Y3LaO6(010) (space group Cm, no. 8), film thickness 3.7 Å
functional: GGA-PBEsol
theoretical minimum direct band gap: 2.977 eV

ordered In0.5Al0.5P (space group P-4m2, no. 115), neutral In-on-P antisite defect, 32-atom simulation cell, with respect to the elemental phases
functional: PBE+D3(BJ)
remark: doubtful: it includes the strain energy of another functional's geometry
defect formation enthalpy ΔHf: 3.45 eV

VHfO4, thin (110)-oriented layer, film thickness ca. 7 Å, Miller indices {100} in the underlying tetragonal lattice, Se substitution at the outermost O positions
functional: GGA-PBE
theoretical E_gap: 0.00 eV

ordered MgS0.5Se0.5(11-20) (space group R-3m, no. 166), film thickness 3.8 Å
functional: r²SCAN
remark: doubtful: it includes the strain energy of another functional's geometry
γ_surf: 0.64 J m⁻²

GaIn5As2P4 (space group P1, no. 1)
functional: GGA-PBEsol
B0: 65 GPa

ordered In0.5Ga0.5S0.5Se0.5 (space group R3m, no. 160), free-standing 2D crystal, layer number N = 1
functional: PBE+D3(BJ)
energy of cleavage: 0.31 J m⁻²

ordered W0.5Mo0.5SSe (space group P3m1, no. 156), neutral Mo-site vacancy (next to 3 S and 3 Se), 36-atom simulation cell
functional: PBE+D3(BJ)
theoretical occupied-unoccupied gap: 0.000 eV

zirconium germanate (ZrGeO4) (space group I-4m2, no. 119)
functional: GGA-PBE
V/N: 12.8 Å^3/atom
experiment: ZrGeO4 (I41/a): volume = 10.41 Å³/atom (diffraction)

NiMg3F8 (space group P2/m, no. 10), O dopant on a F site (site 2 of 4), 12.5% O doping
functional: HSE
theoretical occupied-unoccupied gap: 2.762 eV
total spin moment per cell: 3 μ_B
largest local spin magnetic moment μ_spin: 1.793 μ_B

NaPd3 (space group I4/mmm), Au substituting for Pd (site 1 of 2), 1 in 24
functional: GGA-PBEsol
a-axis lattice constant: 3.950 Å
lattice parameter c: 7.910 Å
average nearest-neighbor distance at the 12-coordinate dopant site: 2.812 Å
volumetric strain based on volume per atom: 0.620 %

Ag2Au(10-11) (space group P-3m1, no. 164), film thickness 12.0 Å
functional: GGA-PBE
average nearest-neighbor distance: 2.897 Å
film thickness t from the outermost nuclear positions: 9.628 Å
minimum nearest-neighbour distance: 2.873 Å

BiTi2LaO6 (space group Pmm2, no. 25)
functional: GGA-PBEsol
density: 6.524 g cm⁻³
average nearest-neighbor distance: 1.981 Å
a-axis lattice constant: 3.512 Å
lattice constant b: 7.585 Å
lattice parameter c: 5.155 Å
Ti–neighbour distance averaged over the 5 closest atoms: 1.935 Å

SnCoSc (space group Fmmm, no. 69)
functional: GGA-PBEsol
a-axis lattice constant: 5.389 Å
lattice constant b: 8.504 Å
lattice parameter c: 9.017 Å
density: 7.156 g cm⁻³
average nearest-neighbor distance: 2.648 Å
minimum nearest-neighbour distance: 2.627 Å

Hf4SiCN2 (space group C2/m), neutral Si-on-N antisite, 24-atom cell
functional: GGA-PBE
avg. 1NN radial relaxation around the defect (+ outward, − inward): 0.094 Å
max. displacement of host atoms: 0.131 Å

HfZr4N5 (space group R-3m)
functional: r²SCAN
remark: doubtful: it includes the strain energy of another functional's geometry
formation enthalpy: -1.99 eV per atom

GeSiO4 (space group P21/c), neutral Ge vacancy, 36-atom cell, from the pure elements
functional: GGA-PBEsol
defect formation enthalpy ΔHf: 11.19 eV